Cu2InGaTe4 [I-42m], +1% biaxial strain in the (001) plane by r²SCAN+D3(BJ)-ATM+SOC → volume 28.6 Å³ per atom
Pt7Sn [Fm-3m] by WC → volume 15.7 Å³ per atom
dipalladium silicide [P4/nmm] by hybrid DFT (HSE06) → volume 14.5 Å³ per atom; vs observed: Pd2Si (P-62m): volume 13.94 Å³/atom (diffraction)
TiCuIn [P63/mmc] by hybrid DFT (HSE06) → volume 16.7 Å³ per atom
LiGaO2 [I-42d] by PET-OMAD-S (machine-learned potential) → volume 10.8 Å³ per atom; vs observed: LiGaO2 (Pna21): volume 10.75 Å³/atom (diffraction)
AuAgIn2 [Pm] by N12 → volume 20.5 Å³ per atom
ordered Cd0.2Mg0.8S0.2Se0.8 [Imm2] by DFT-PBEsol → volume 25.8 Å³ per atom
Ti3Mo2 [R-3m] by vdW-DF3-opt2 → volume 15.9 Å³ per atom
TiV3C2P2 [P3m1] by optPBE-vdW → volume 11.6 Å³ per atom
caesium iodate [R3m] by DFT (LDA) → volume 17.5 Å³ per atom; vs observed: volume 20.37 Å³/atom (296 K, diffraction)
Na3WO3F3 [R3], +1.2% uniaxial strain along [0001] by DFT (LDA) → volume 12.7 Å³ per atom
AlNiCu2 [Pmm2] by DFT (LDA) → volume 11.3 Å³ per atom
Cd2Zn4S3Se3 [P3m1], (10-10) plane strained biaxially by +1% by DFT-PBEsol → volume 22.7 Å³ per atom
AuInSn2 [P4/mmm] by hybrid DFT (HSE06) → volume 24.3 Å³ per atom
RbBrF2 [R-3m] by hybrid DFT (HSE06) → volume 28.0 Å³ per atom
Mg2Pb3S3Se2 [R-3m] by HISS → volume 23.9 Å³ per atom
ordered Mg0.5Hg0.5O [R-3m] by hybrid DFT (HSE06) → volume 13.5 Å³ per atom
ZnGa2SiN4 [I-42m] by r²SCAN+D3(BJ) → volume 10.7 Å³ per atom
BaCaMg [I4mm] by PET-OMAD-S (machine-learned potential) → volume 39.5 Å³ per atom
TiMnCoSn [F-43m] by r²SCAN-L → volume 13.8 Å³ per atom
Ti6PdSn [Pm-3] by hybrid DFT (HSE06) → volume 16.8 Å³ per atom
W2SiC [Imm2] by DFT (r2SCAN) → volume 12.8 Å³ per atom
Sc2CuGa3 [P3m1] by hybrid DFT (HSE06) → volume 17.4 Å³ per atom
LiZn3 [P63/mmc] by HSE12s → volume 14.8 Å³ per atom